{"compound": "monoclinic Al5Ga2As7", "space_group": "#5", "system": "C2 site ordering, fraction of unlike pairs = 52%", "method": "GFN1-xTB (tight binding)", "average volume per atom [Å³ per atom]": 22.3}
{"compound": "orthorhombic Ga2InPSb2", "space_group": "#44", "system": "under uniaxial strain of +2.4% in the [100] direction", "method": "PBEsol", "average volume per atom [Å³ per atom]": 27.7}
{"compound": "trigonal ScNbBe2Si2", "space_group": "#164", "system": "at a pressure of 4 GPa", "method": "SevenNet-0 (machine-learned potential)", "average volume per atom [Å³ per atom]": 13.2}
{"compound": "hexagonal AlYO3", "lab value": "volume = 12.34 Å³/atom (diffraction)", "method": "SevenNet-l3i5 (machine-learned potential)", "average volume per atom [Å³ per atom]": 12.1}